When the (10-10) surface of SrCuSb [P63/mmc] is calculated with r2SCAN, the valence band maximum below the vacuum level is 3.53 eV. We ran r2SCAN on the (011) surface of Mg5Cu3Sb5 [Imm2] and found that its γ$_{surf}$ is 0.70 J/m². When Mg$_{4}$PtO$_{6}$ [#12] is calculated with r2SCAN, the ΔE$_{f}$ is -2.34 eV/atom. We ran r2SCAN on Ti$_{4}$N$_{5}$ [#87] and found that its crystal density is 4.74 g/cm^3, its atomisation energy per atom is 6.47 eV/atom and its total DOS at the Fermi energy is 0.22 per eV per atom. We ran VASP (PBEsol with hybrid band edges) on CdTe (As doping 10^19.2/cm³, Cl doping 10^18.8/cm³, growth temp. 1000°C, anion share 0.3) and found that its log₁₀ of the hole density in cm⁻³ is 18.08, its acceptor transition level relative to the VBM is 0.0729 eV, its log10 dopant solubility [cm^-3] is 19.22 and its solute supersaturation Δμ is -0.00817 eV. When BaB$_{2}$O$_{3}$(OH)$_{2}$ [#13] is calculated with r2SCAN, the total magnetic moment per atom is 0.00 μB/atom. When interstitial H in Cu2Sb-type MnAlGe [#129] is calculated with r2SCAN, the H–host binding energy for a single guest atom is -0.92 eV, the partial atomic volume of a single added H atom is 7.7 Å^3 and the M$_{tot}$(host cell + one H atom) − M$_{tot}$(host cell) is 1.25 μB. When Na$_{2}$SnS$_{3}$ [#15] is calculated with r2SCAN, the total magnetic moment per atom is 0.00 μB/atom. When Sc$_{3}$PdO [#221] is calculated with r2SCAN, the V/N is 16.4 Å3/atom. We ran HSE06 on BaIn$_{2}$SiSe$_{6}$ [#97] and found that its computed lowest direct bandgap is 2.88 eV. When the (001) facet of Ba$_{2}$Pt$_{2}$H [#59] is calculated with r2SCAN, the γ$_{surf}$ is 0.56 J/m². When the Si(001) surface with 1 added B and 4 added Cl (configuration 346267) is calculated with r2SCAN, the E − E$_{initial}$ is -0.35 eV. When CuScS$_{2}$ [#156] is calculated with HSE06, the computed lowest direct bandgap is 2.67 eV. Measurements on it find a smallest direct gap of 2.3 eV (optical absorption). We ran r²SCAN+rVV10 on Na$_{2}$CeO$_{3}$ [#12] and found that its total magnetic moment per atom is 0.00 μB/atom. We ran VASP (PBEsol with hybrid band edges) on 10^19 cm⁻³ Zn-doped AlSb from growth at 800 °C and anion share 0.5 and found that its log₁₀ of the hole density in cm⁻³ is 19.00, its acceptor transition level relative to the VBM is 0.0335 eV, its log10 dopant solubility [cm^-3] is 19.80 and its solute supersaturation Δμ is -0.343 eV. When SrCdAs$_{2}$O$_{7}$ [#2] is calculated with r2SCAN, the total magnetic moment per atom is 0.00 μB/atom. We ran PBEsol on La3Cu4Ge4 [Immm] and found that its crystal density is 7.41 g/cm^3 and its total DOS at the Fermi energy is 0.43 per eV per atom. When MgGeAs$_{2}$ [#122] is calculated with r2SCAN, the ΔE$_{f}$ is -0.36 eV/atom. When Ba$_{3}$V$_{2}$O$_{8}$ [#166] is calculated with r2SCAN, the r2SCAN electronic dielectric constant is 3.68. We ran r2SCAN on Ti2ON2 [C2/c] and found that its total magnetic moment per atom is 0.00 μB/atom. When LiTlF$_{4}$ [#88] is calculated with r²SCAN+rVV10, the ΔE$_{f}$ is -2.47 eV/atom. When ScTiSb [#63] is calculated with r²SCAN+rVV10, the total magnetic moment per atom is 0.00 μB/atom. When LaIrZnAs2 [P4/nmm] is calculated with r2SCAN, the total magnetic moment per atom is 0.00 μB/atom. When CaSn$_{3}$ [#221] is calculated with PBE, the ΔE$_{f}$ is -0.39 eV/atom. Experiment gives CaSn3 (Pm-3m) a formation enthalpy of -43 kcal/mol (298 K).